{"formula": "Cu2BaO4", "sg": "I4_1/a", "xc": "r2SCAN meta-GGA", "bulk modulus K [GPa]": 115}
{"formula": "Sn2ZnCdCs4", "sg": "P4_2/m", "case": "(100) facet", "xc": "r2SCAN+rVV10", "E_surf [J/m^2]": 0.3}
{"formula": "Pt7Al3O6", "sg": "P-3m1", "case": "(01-12) surface", "xc": "r2SCAN meta-GGA", "electron work function [eV]": 5.2}
{"formula": "CuNbO3", "sg": "C2/m", "xc": "r2SCAN+U", "average volume per atom [Å³/atom]": 14, "lab value": "volume 13.54 Å³/atom (diffraction)"}
{"formula": "BaCaLa2O2F6", "sg": "P4mm", "xc": "PBEsol, Reuss's bound at 300 K", "Reuss lower bound on the bulk modulus at T = 300 K from GGA-PBEsol [GPa]": 84.9}
{"formula": "CdMgTeSe", "sg": "R3m", "case": "(11-20) facet", "xc": "r2SCAN+rVV10", "E_surf [J/m^2]": 0.4}
{"formula": "Sc3TiN4", "sg": "Cmmm", "xc": "phonons alone in r2SCAN, at 300 K", "r2SCAN electron mean free path at 300 K, including any spin-orbit correction [nm]": 11.8, "resistivity due to electron-phonon scattering at 300 K [μΩ-cm]": 14.89}
{"formula": "YKTe4", "sg": "P4/nbm", "case": "start: r²SCAN, carriers: electrons", "xc": "G0W0@r2SCAN, with spin-orbit coupling where it matters, at 300 K", "electron DOS effective mass (G0W0) [m_e]": 3.44}
{"formula": "Nb4C3O2", "sg": "C2/m", "xc": "r2SCAN meta-GGA", "modulus of rigidity (G) [GPa]": 128, "Young's modulus E [GPa]": 327}
{"formula": "Ta3NpB4O16", "sg": "C222", "xc": "r2SCAN meta-GGA", "modulus of rigidity (G) [GPa]": 144, "Young's modulus E [GPa]": 368}
{"formula": "ScAuS2", "sg": "R-3m", "xc": "r2SCAN meta-GGA", "calculated Eg [eV]": 1.4}
{"formula": "W2SmTlO8", "sg": "C2/c", "xc": "r2SCAN+rVV10", "average volume per atom [Å³/atom]": 14, "lab value": "volume 13.82 Å³/atom (diffraction)"}